DFT results

| Compound | Space group | System | Functional | Result | experimental value |
|---|---|---|---|---|---|
| Al₄SiO₄ | Cmc2₁ | - | HSE06 hybrid DFT | calculated least direct gap 3.80 eV | - |
| SnCuSc (101̄2) | P6₃mc | - | PET-MAD | transition-state energy for splitting H2 by a learned potential, which relaxed the structures -0.24 eV; adsorption energy of whole H2 by a learned potential, which relaxed the structures -0.31 eV; energy of H2's fragments side by side by a learned potential, which relaxed the structures -1.32 eV | - |
| vacancy on a fourfold site next to Sn and Sc in Y₂O₃ at a relative chemical potential Δμ(O) of −4 eV | - | - | VASP (PBEsol, Makov-Payne) | depth of the first electron 2.60 eV; optical depth of the first electron 3.88 eV | - |
| Al₂MgO₄ spinel | Fd3̄m | - | r2SCAN+rVV10 | volume 9.4 Å³ per atom | volume 9.87 Å³/atom (diffraction) |
| GaAs, doped with 10^19.22 cm⁻³ Be, grown at 650 °C with anion share 0.57 and 10^−1 bar of hydrogen, annealed at 550 °C | - | - | HSE (33% exact exchange) with charged-cell correction | acceptor level 0.0205 eV | - |
| Zn₃V | Pm3̄m | - | DFT (PBE) | formation energy -0.05 eV per atom | - |
| Th₂CN (100) | I4₁/amd | - | DFT (PBE) | work function 2.06 eV | - |
| Pb₂OSe | Pnma | - | r2SCAN meta-GGA | density 8.46 g/cm³; energy above competing phases 11 meV/atom; cohesive energy 3.69 eV/atom | - |
| PbSO3 | P21/m | - | r2SCAN+rVV10 | volume 14.4 Å³ per atom | volume 14.77 Å³/atom (diffraction) |
| LaLuO2Br2 | Pmma | - | DD-r2SCANH with spin-orbit coupling | calculated band gap 6.40 eV | - |
| AgCa (111) | Cmcm | - | r2SCAN meta-GGA | work function 3.09 eV | - |
| C40 CrSi₂ | P6₂22 | - | r2SCAN meta-GGA | bulk modulus 216 GPa | bulk modulus 172 GPa (single crystal) |
| olivine-type CdLiPO₄ | - | - | r2SCAN meta-GGA | density 4.40 g/cm³; energy above competing phases -1 meV/atom; cohesive energy 4.74 eV/atom | - |
| CdI | I4/mmm | (001) surface | r2SCAN+rVV10 | surface energy 0.14 J/m² | - |
| SnNa₈O₆ | R3̄ | - | r2SCAN+rVV10 | volume 12.5 Å³ per atom | - |
| ScWN3 | R-3 | - | r2SCAN meta-GGA | density 7.72 g/cm³; energy above competing phases 60 meV/atom; cohesive energy 6.36 eV/atom | - |
| Rh₅ScBa₄ | Cmmm | - | r2SCAN meta-GGA | density 6.57 g/cm³; energy above competing phases 131 meV/atom; cohesive energy 4.20 eV/atom; states at Fermi level 0.58 per eV per atom | - |
| CoNiP | F-43m | - | r2SCAN meta-GGA | largest atomic moment 0.75 μB; magnetisation 0.00 T; size of the spin polarisation at Fermi level 0.0 %; lead of parallel spins over the best other order -19 meV per magnetic atom | - |
| Yb3SiO | Pnma | - | r2SCAN+rVV10 | calculated band gap 0.00 eV | - |
| PrScGe | I4/mmm | (001) surface | r2SCAN meta-GGA | work function 2.38 eV | - |
| 40 nm of Si with 5×10²⁰ cm⁻³ As on 1×10¹⁸ cm⁻³ B, after 0.003 s at 1250 °C with 5 times the interstitials | - | - | VASP (LDA) | sheet resistance 133 Ω/sq; active dopant at the surface 27.9 10¹⁹ cm⁻³ | - |
| Ga₂Ni₄Sr₆O₁₇ | C2 | - | r2SCAN+U | volume 12.8 Å³ per atom | - |
| Na3H(OH)2 | C2/m | - | r2SCAN meta-GGA | density 1.98 g/cm³; energy above competing phases 21 meV/atom; cohesive energy 3.12 eV/atom | - |
| Li₂SiO₃ | C222₁ | - | DFT (PBEsol) | magnetic moment 0.00 μB per atom | - |